DFT results

Within r2SCAN meta-GGA, rhombohedral Cd3HgS2Se2 [R3m] (+3.38% shear deformation between [0001] and [11-20]) (remark: without LO-TO splitting) is found to have a highest Γ-point phonon frequency of 280 cm⁻¹. Within DFT (PBEsol), trigonal RbMgBiBr6 [P312] (fixed CsMgBiBr6 cell) (remark: without LO-TO splitting) is found to have a highest Γ-point phonon frequency of 235 cm⁻¹. Within r2SCAN meta-GGA, tetragonal GaAlNSb [P-4m2] is found to have a formation energy of -0.15 eV per atom. In2Al2P3Sb [R3m] (+2% biaxial strain in the (11-20) plane) was studied in PET-OMat-S (machine-learned potential), where its wavenumber of the lowest-lying optical phonon at the Brillouin zone centre (negative if imaginary) equals 42.26 cm⁻¹. rhombohedral Cd3Zn4Te7 [R3m] was studied in DD-r²SCANH, where its theoretical electronic band gap equals 1.81 eV. tetragonal WRu2Si [P4/mmm] was studied in r2SCAN meta-GGA, where its N(E) within ~0.2 eV of E_F equals 0.511 states/eV per atom, its average Fermi velocity equals 5.675 10⁵ m/s, its Hill-averaged shear modulus G_H equals 155.7 GPa, its VRH-averaged elastic modulus E equals 400.5 GPa, its second-order elastic constant C11 equals 568.9 GPa and its second-order elastic constant C12 equals 139.7 GPa. cubic VRuAuZn [F-43m] was studied in HSE06 hybrid DFT, where its N(E) within ~0.2 eV of E_F equals 0.188 states/eV per atom, its spin polarization near the Fermi level equals 32.98 % and its largest local magnetic moment (spin contribution) equals 1.812 Bohr magnetons. Within r2SCAN meta-GGA, tetragonal ZrNi2Si2 [I4/mmm] is found to have a lattice constant a of 3.749 Å, a unit-cell parameter c of 9.647 Å, a crystallographic density D_x of 6.484 g/cm^3, an average nearest-neighbor distance of 2.381 Å, a shortest Zr–neighbor distance in the first coordination shell of 2.895 Å and a maximum first-shell bond length around zirconium of 3.055 Å. In the lab, it shows a = 3.75, c = 9.68 Å (diffraction). trigonal BaSr2Bi2 [P-3m1] was studied in B1WC, where its theoretical smallest direct gap equals 1.072 eV. anatase-type tin dioxide was studied in r2SCAN meta-GGA, where its ΔE (vs. Pnma phase) equals -84.78 meV/atom. NbCo4Al [F-43m] (+1.5% uniaxial strain along [001], other dimensions held) was studied in MACE-MPA-0 (machine-learned potential) (remark: without LO-TO splitting), where its highest Γ-point phonon frequency equals 326 cm⁻¹. Within r2SCAN meta-GGA, SnSi3 [Cmcm] (-1% biaxial strain in the (001) plane) is found to have a lattice constant a of 8.071 Å, a cell length b of 11.41 Å, a unit-cell parameter c of 4.017 Å, a crystallographic density D_x of 3.645 g/cm^3, an average nearest-neighbor distance of 2.431 Å and a shortest Sn–neighbor distance in the first coordination shell of 2.505 Å. Within MACE-MPA-0 (machine-learned potential), RhPtAl2 [Pmmm] is found to have a bulk modulus B_0 of 198 GPa. orthorhombic Ti3Ru [Immm] was studied in MACE-MPA-0 (machine-learned potential), where its cell volume per atom equals 15.6 A^3/atom. Within SevenNet-0 (machine-learned potential), triclinic Ca2Al7GaO14 [P1] is found to have a Hill-averaged shear modulus G_H of 42.53 GPa, a VRH-averaged elastic modulus E of 112.9 GPa, a highest zone-center phonon frequency of the computed cell of 891.6 cm⁻¹, an enthalpy of mixing ΔH_mix from the C2/c end members CaGa4O7 and CaAl4O7 of -1.144 meV/atom, a Hill-averaged Poisson ratio of 0.327 and a longitudinal acoustic velocity (polycrystalline average) of 7.414 km s⁻¹. trigonal KAgSiF6 [P312] was studied in HSE06 hybrid DFT, where its theoretical smallest direct gap equals 5.388 eV.